Task: estimate the rev-vdW-DF2 result for AlPdLi2 (#216).
Answer: volume 14.1 Å³ per atom
Experiment gives it a volume of 13.72 Å³/atom (diffraction).

Task: estimate the MACE-MPA-0 (machine-learned potential) result for Pb3Si5 (#160).
Answer: lowest optical phonon at the zone centre (negative if imaginary) 33.81 cm⁻¹

Task: estimate the HSE06 result for Mo3W4 (#166).
Answer: theoretical band gap 0.00 eV

Q: What does GGA-PBEsol give for Au2SiSb (R3m)?
A: The resistivity at 300 K is 29.4 μΩ cm.

Q: What does PBEsol+DMFT give for Ta2Cr (P4/nmm)?
A: The largest lasting moment of a d shell in the paramagnet is 0.324 μB, the largest instantaneous moment of a d shell is 2.015 μB and the mass enhancement of the quasiparticles is 1.144.

Q: What does HSE06 give for BiGaF6 (R-3) (-0.5% biaxial strain in the (11-20) plane)?
A: The theoretical band gap is 6.25 eV.

Q: What does r²SCAN give for Ge5Si3 (#115)?
A: The volume is 21.7 Å³ per atom.

Task: estimate the MACE-MPA-0 (machine-learned potential) result for SrCuO2 (P4/mmm) (on the lattice of CaCuO2) (remark: without LO-TO splitting).
Answer: top optical phonon 560 cm⁻¹
When unstrained SrCuO2 (Cmcm) is measured, the highest zone-centre phonon is 580 cm⁻¹ (single crystal, polarized far-infrared reflectivity fit).

Q: What does GGA-PBEsol give for GaCo2Fe (#225) (-1.5% [111] uniaxial strain)?
A: The net moment is 1.25 μB per atom.
In experiments on unstrained GaCo2Fe (Fm-3m), the saturation moment per atom is 1.3 μB (low temperature compared to Tc, SQUID magnetometry).

Task: estimate the GGA-PBEsol result for Mg2GeO4 (magnesium orthogermanate) (#74) (under 8 GPa pressure) (remark: without LO-TO splitting).
Answer: top optical phonon 813 cm⁻¹
Measurements on Mg2GeO4 (Fd-3m) at ambient pressure find a highest zone-centre phonon of 777 cm⁻¹ (powder, Raman).

Task: estimate the SevenNet-l3i5 (machine-learned potential) result for KAu2PSe4 (I222) (remark: without LO-TO splitting).
Answer: top optical phonon 346 cm⁻¹

Q: What does AM05 give for Ca2SSe (#123)?
A: The theoretical band gap is 2.13 eV.

Task: estimate the r²SCAN result for In3NAsSb (P3m1) (-0.5% uniaxial strain along [1-100]).
Answer: volume 25.8 Å³ per atom

Task: estimate the LDA result for SnInAg (#131) (remark: without LO-TO splitting).
Answer: top optical phonon 163 cm⁻¹

Task: estimate the PET-OMat-S (machine-learned potential) result for Sn4Cu3 (#12) (+3.38% [100]/[010] shear strain).
Answer: energy relative to the unstrained cell 1.447 meV/atom and shear stress 0.663 GPa

Q: What does TASK give for orthorhombic BaSi2 (Pnma) (+1.5% uniaxial strain along [001])?
A: The theoretical smallest direct gap is 1.597 eV.
In the lab, BaSi2 (Pnma) shows a smallest direct gap of 1.39 eV (film, 500 nm, 295 K, direct absorption edge from photocurrent spectrum).

Q: What does HSE06 give for Hg4SiGe3 (Pmm2)?
A: The theoretical band gap is 0.00 eV.

Q: What does SevenNet-0 (machine-learned potential) give for Cu2MgSe2 (#164)?
A: The lowest optical phonon at the zone centre (negative if imaginary) is 72.31 cm⁻¹.

Q: What does MS-PBEl give for AlGa5P4As2 (#156)?
A: The volume is 21.7 Å³ per atom.

Task: estimate the HSE06 result for AgNb2 (#69).
Answer: transverse speed of sound in a polycrystal 2.437 km/s and elastic Debye temperature 312.8 K

Q: What does vdW-DF give for AlGaIn2Sb2AsP (#8)?
A: The energy of formation is -0.27 eV per atom.

Task: estimate the HSE06+D3(BJ) result for Bi4Se4IBr3 (#8).
Answer: bulk modulus 25 GPa

Q: What does r²SCAN give for PtNbGe (#186)?
A: The density of states within about 0.2 eV of the Fermi level is 0.685 states/eV per atom, the Drude plasma energy (mean over directions) is 3.225 eV, the Drude plasma energy (in the basal plane) is 3.012 eV, the Drude plasma energy (along c) is 3.615 eV, the resistivity times mean free path, ρλ (mean over directions) is 15.24 10⁻¹⁶ Ω m² and the resistivity times mean free path, ρλ (in the basal plane) is 17.66 10⁻¹⁶ Ω m².

Q: What does HSE06 give for Al3InP3Sb (#156)?
A: The volume is 23.8 Å³ per atom.